First-principles data

SnPbSSe, 2D form, +1.5% biaxial strain in its plane; LDA (remark: doubtful); ionization potential (IP) 5.01 eV
Ga₂NSb in #156; optB88-vdW; volume 19.9 A^3/atom
Sn₄SiGe₃ in #156, +1.2% shear strain between [0001] and [11-20]; GFN1-xTB (tight binding); strain energy 0.247 meV/atom; τ 0.225 GPa
yttrium scandium indium nitride Y₂ScInN₄ in #160, -4.5% biaxial strain in the (0001) plane; PBEsol (remark: doubtful); one-third of the trace of the high-frequency dielectric tensor 11.59; n_avg (long-wavelength limit, mean over directions) 3.404
anatase-type SnO₂; revTPSS; volume 13.9 A^3/atom [measured: SnO2 (P42/mnm): volume 11.91 Å³/atom (diffraction)]
TiPdSi2 in Pmmm; PET-OMat-S (machine-learned potential); volume 14.3 A^3/atom
Ga₈SnGeO₁₆ in #2, -3% biaxial strain in the (010) plane, other dimensions held; GFN1-xTB (tight binding); strain energy 19.75 meV/atom; mean biaxial stress (tension positive) -9.832 GPa
FePtNi in P3m1, +1% biaxial strain in the (0001) plane; PBEsol; volume 12.7 A^3/atom
In₂ClI in #38, +3.6% biaxial strain in the (001) plane; LDA (VWN); conduction-band effective mass 0.29 m_e
GeS₂, 2D form, +3% uniaxial strain in its plane, at right angles to a shortest lattice vector, other dimensions held; WC; ionization potential (IP) 5.57 eV
2H-Si, +4.5% biaxial strain in the (0001) plane, other dimensions held; optB86b-vdW; direction-averaged hole mass m_h (harmonic mean) 0.230 m_e; strain energy 54.30 meV/atom; mean biaxial stress (tension positive) 8.645 GPa [measured: unstrained Si (phase not stated): hole mass 0.16 m_e (smallest effective mass)]
Mg₂STe in #166; PET-OMat-S (machine-learned potential); formation energy from the elements -1.04 eV/atom
hafnium oxide HfO₂ in #137, +2% uniaxial strain along [001]; LDA; strain energy 4.240 meV/atom; tension-positive uniaxial stress 6.499 GPa
Ta₄Co₇Cu intermetallic in #12, -0.5% biaxial strain in the (100) plane; PBE; density of states within about 0.4 eV of the Fermi energy 1.345 states/eV per atom
Sn3GeSi2N8 in Pm, +2% biaxial strain in the (100) plane; HSE06@PBE; theoretical electronic band gap 2.14 eV
indium gallium selenide In₃GaSe₄, 2D form; MS2 (remark: doubtful); ionization potential (IP) 6.16 eV
In₅BN₄P₂ in #156; TPSS (remark: doubtful: it includes the strain energy of another functional's geometry); formation energy from the elements 0.11 eV/atom
Cd₅S₃Te₂ in #119; PBE; volume 29.8 A^3/atom
C15 NbCo₂, -1.5% biaxial strain in the (001) plane; PBE; volume 12.4 A^3/atom [measured: unstrained NbCo2 (Fd-3m): volume 12.95 Å³/atom (diffraction)]
lithium bromide Li₂Br₃ in #167, at 6 GPa; LDA; density of states within about 0.2 eV of the Fermi energy 0.878 states/eV per atom
yttrium indium aluminum nitride YInAlN₃ in #107, at 5 GPa; PBEsol; a 3.265 Å; lattice constant c 13.20 Å; density 6.436 g/cm³; mean NN distance 2.081 Å; shortest In–X distance (X in the first shell) 2.116 Å; distance from indium to the furthest atom in its first coordination sphere 2.433 Å
CoAl₃ intermetallic in #123, +2.4% uniaxial strain along [100], other dimensions held; PBE; density of states within about 0.2 eV of the Fermi energy 0.488 states/eV per atom; average v_F 5.510 10⁵ m/s; strain energy 5.154 meV/atom; tension-positive uniaxial stress 4.512 GPa
zirconium niobium titanium silicide ZrNbTi₂Si₄ in #25, at 10 GPa; LDA; density of states within about 0.2 eV of the Fermi energy 0.518 states/eV per atom
B2 CaCd; PBE; volume 28.4 A^3/atom